Calculated properties

Al5N2SbP2 [#8] | hybrid DFT (HSE06) (remark: doubtful: it includes the strain energy of another functional's geometry) | enthalpy of formation: -0.67 eV atom⁻¹
monoclinic As2Se3 [#14], -1% uniaxial strain along [001] | HSE06+D3(BJ) | volume per atom: 23.7 Å^3/atom; vs expt.: unstrained As2Se3 (P21/c): volume = 25.62 Å³/atom (diffraction)